When trigonal MgYCuAsP (P3m1) ((1,1) superlattice) is calculated with mBJ, the electron effective mass is 0.61 mₑ.

When cubic Zr₆Al₂BC (Fm3̄m) ((1,1) superlattice) is calculated with PET-OMat-S (machine-learned potential), the cell volume per atom is 19.1 Å³ per atom.

When orthorhombic LaPtGe₂ (Cmcm) is calculated with r²SCAN, the crystallographic density Dx is 9.389 g/cm³, the nearest-neighbor distance averaged over all atoms is 2.691 Å, the cell parameter a is 4.430 Å, the length of lattice vector b is 17.27 Å, the c-axis lattice parameter is 4.432 Å and the mean separation ⟨d⟩ between platinum and its 5 closest neighbors is 2.517 Å. Experiment gives it a = 4.377, b = 17.186, c = 4.394 Å (X-ray diffraction, on the paper's own axes).

When a two-dimensional (2D) nanosheet of ordered GaTe₀.₅Se₀.₅ is calculated with r²SCAN (remark: doubtful), the IP is 5.34 eV.